crystal	space group	system	theory	remark	result	measured
rock salt titanium(IV) carbide	Fm-3m, no. 225	+1% biaxial strain in the (111) plane	PBE	without LO-TO splitting	highest optical phonon frequency at Γ 503 cm⁻¹	-
lanthanum aluminum nitride (LaAl$_2$N$_3$)	P-3m1, no. 164	-	PBEsol	-	volume 11.1 Å^3/atom	-
Ti-W compound TiW	Cmmm, no. 65	-0.8% biaxial strain in the (010) plane	WC	-	calculated band gap 0.00 eV	-
elemental iron (Fe)	Fm-3m, no. 225	-	PBEsol	doubtful	volume 9.8 Å^3/atom	Fe (Im-3m): volume = 11.77 Å³/atom (300 K, diffraction)
lead bismuth tantalum oxide (Pb$_2$BiTaO$_6$)	Amm2, no. 38	-1% biaxial strain in the (001) plane	HSE06@PBE	doubtful: the step to a band edge, which was taken from another method's bands, may not hold here	calculated smallest valence-to-conduction band gap at the same k-point 2.641 eV	-
neodymium zinc silicide (NdZn$_2$Si$_2$)	I4/mmm, no. 139	at 4 GPa	PBEsol	-	calculated band gap 0.00 eV	-
Ga$_4$PAs$_2$Sb	Pmm2, no. 25	-	PBEsol	without LO-TO splitting	highest optical phonon frequency at Γ 336 cm⁻¹	-
ordered Cd$_{0.8}$Hg$_{0.2}$Te	R3m, no. 160	-	PET-MAD-S 1.6 (machine-learned potential)	-	frequency of the lowest Γ-point optical mode (negative values denote imaginary frequencies) 10.99 cm⁻¹	-
thallium lithium indium chloride (Tl$_2$LiInCl$_6$)	P-3m1, no. 164	at 2 GPa	LDA	-	calculated band gap 2.97 eV	-
ordered W$_{0.5}$Mo$_{0.5}$O$_2$	P2$_1$/c, no. 14	-	PBEsol	doubtful	electronic DOS in a window of about ±0.4 eV centered on the Fermi energy 0.349 states/eV per atom	-
NaAsSeTe	R3m	-	WC	-	electron effective mass 0.12 m_e	-
zinc blende gallium monoarsenide	F-43m, no. 216	-1% uniaxial strain along [111]	PBEsol	-	E(ε) − E(0) 1.034 meV atom⁻¹; uniaxial stress σ (positive in tension) -1.336 GPa	-
yttrium oxyselenide (Y$_2$O$_2$Se)	I4/mmm, no. 139	at 6 GPa	HSE06	-	calculated smallest valence-to-conduction band gap at the same k-point 3.669 eV	-
hafnium niobium carbide (Hf$_3$NbC$_4$)	Pm-3m, no. 221	at 16 GPa	PBEsol	-	calculated band gap 0.00 eV	-
Cd$_3$SSe$_2$	P-3m1, no. 164	-	PBEsol	-	E$_f$ -0.48 eV/atom	-
molybdenum(IV) selenide (MoSe$_2$)	-	nanosheet	LDA	-	EA 4.01 eV	-
manganese mononitride (MnN)	I4/mmm, no. 139	-	PET-OMat-S (machine-learned potential)	-	volume 8.4 Å^3/atom	-
potassium lanthanum niobium oxide (KLaNb$_2$O$_6$)	P4/mmm, no. 123	-	LDA	-	electronic DOS in a window of about ±0.2 eV centered on the Fermi energy 0.271 states/eV per atom	-
Cs4Cu3NiF12	Im-3m	-	PBE+U	-	largest local spin magnetic moment μ$_{spin}$ 1.820 μB	-
strontium zirconium lead oxide (Sr$_2$ZrPbO$_6$)	Pmm2, no. 25	-	PBEsol	-	electron effective mass 0.29 m_e	-
ordered Ge$_{0.5}$Si$_{0.5}$O$_2$	C2, no. 5	at 3 GPa	PBE	doubtful	m$_h$* (harmonic average over directions) 3.711 m_e	-
zinc gold indium oxide (ZnAuInO$_4$)	R3m, no. 160	-	PBE	-	electronic DOS in a window of about ±0.2 eV centered on the Fermi energy 0.236 states/eV per atom	-
tetragonal BiOBr	P4/nmm	-	CHGNet 0.3.0+D3(BJ) (machine-learned potential)	-	Hill-averaged shear modulus G$_H$ 13.62 GPa; Young's modulus (Voigt–Reuss–Hill average) 35.08 GPa; c$_{11}$ 81.54 GPa; c$_{12}$ 44.42 GPa; c$_{13}$ 16.27 GPa; c$_{33}$ 17.85 GPa	-
barium titanium oxide (Ba$_4$Ti$_3$O$_{10}$)	Cmce, no. 64	at 9 GPa	r²SCAN	-	volume 13.1 Å^3/atom	-